(01-15) Rh<sub>4</sub>Sc<sub>3</sub>Li surface in R-3m, rhombohedral
functional: r2SCAN
electron work function: 3.7 eV

titanite-type AlCaSiO<sub>4</sub>F
functional: r²SCANh
ΔH<sub>f</sub>: -3.5 eV atom⁻¹
experiment: formation enthalpy -2733 kJ/mol (298.15 K, thermodynamic retrieval using the calorimetric entropy)

InSr<sub>2</sub>Ge in P2<sub>1</sub>/m, monoclinic
functional: r2SCAN
width of the hyperbolic energy window: 0.28 eV
chroma √(a*² + b*²): 1
lightness index L*: 72.6
a* (CIE 1976 L*a*b*): 1
CIE 1976 colour parameter b*: -1
smallest eigenvalue of the plasma frequency tensor: 1.09 eV

Pd<sub>4</sub>Fe<sub>3</sub> in I4/mmm, tetragonal
functional: r2SCAN
D<sub>calc</sub>: 10.14 g cm⁻³
energy relative to competing phases: 7 meV per atom
energy of cohesion: 4.48 eV atom⁻¹
DOS at the Fermi level: 0.61 per eV per atom